| formula | space group | system | method | average volume per atom [Å3/atom] | experimental value |
|---|---|---|---|---|---|
| cadmium metaarsenate | P-31m, #162 | - | r²SCAN | 11.1 | volume 10.91 Å³/atom (293 K, diffraction) |
| As6 Ca5 In2 | Pbam, #55 | - | r²SCAN | 25.4 | - |
| Bi4 Cs5 | C2/m, #12 | - | r2SCAN+rVV10 | 47.4 | - |
| Zn2InPN4 | Pc | - | r2SCAN+rVV10 | 11.5 | - |
| Er3 In3 Rh2 | P-62m, #189 | - | r²SCAN | 22.0 | - |
| Tl5I2Cl3 | C2/m | - | r2SCAN+rVV10 | 36.1 | - |
| chalcopyrite CuBSe2 | - | - | r²SCAN | 16.9 | - |
| Mn2 O8 V3 | C2/m, #12 | - | HSE06 | 10.9 | - |
| beta-NaVO3 | Pnma | - | r²SCAN | 13.7 | volume 13.85 Å³/atom (diffraction) |
| Al1 C1 N1 Si1 | P3m1, #156 | spin-unpolarized | HSE06 | 10.4 | - |
| langasite-type La3Ga5ZrO14 | - | - | r²SCAN | 13.4 | - |
| Ga6 Hf3 Mn2 | Pmmn, #59 | - | r²SCAN | 16.5 | volume 16.38 Å³/atom (diffraction) |
| In1 S4 Zr2 | Cm, #8 | - | r2SCAN+rVV10 | 24.7 | - |
| Ca16ON8F7 | P-1 | - | HSE06 | 15.3 | - |
| S1 Sc2 Se2 | Fddd, #70 | spin-unpolarized | r2SCAN+rVV10 | 22.8 | - |
| Zn(H2PO2)2 | Pmma | - | r2SCAN+rVV10 | 11.2 | - |
| Rh1 Si3 Th1 | I4mm, #107 | - | r²SCAN | 17.6 | - |
| rock salt neodymium bismuthide | - | spin-unpolarized | r²SCAN | 34.4 | NdBi (Fm-3m): volume 33.14 Å³/atom (diffraction) |
| Co1 O5 Ru1 Sr1 | P21/c, #14 | - | r2SCAN+U | 12.5 | - |
| In1 Lu1 O3 | Ibca, #73 | - | r2SCAN+rVV10 | 13.4 | - |
| Ti36Si18C18Cl | Amm2 | no spin | r²SCAN | 12.9 | - |
| Ga4GeSb2Se | I-42m | - | r²SCAN | 26.4 | - |
| P2 Sr1 | P21/c, #14 | - | r²SCAN | 24.4 | - |
| YZnSn | P63/mmc | - | r²SCAN | 23.2 | - |
| scheelite-type silver pertechnetate | - | - | HSE06 | 14.6 | volume 13.84 Å³/atom (100 K, diffraction) |
| olivine magnesium orthosilicate | - | - | r²SCAN | 10.3 | volume 10.34 Å³/atom (296 K, diffraction) |
| RbTaO3 | Pm-3m | - | r²SCAN | 13.1 | RbTaO3 (C2/m): volume 16.53 Å³/atom (diffraction) |
| Li1 O15 Ta6 | Pmc21, #26 | - | HSE06 | 13.2 | - |
| Bi7 Sb24 Se48 V1 | Cm, #8 | - | r2SCAN+rVV10 | 28.3 | - |
| Mo7 Nb8 O32 Ta1 | Fmmm, #69 | - | r2SCAN+U | 11.9 | - |
| Cd1 Co1 Zr1 | Cmcm, #63 | - | r²SCAN | 18.0 | - |
| defect chalcopyrite zinc thiogallate | - | - | r2SCAN+rVV10 | 20.6 | - |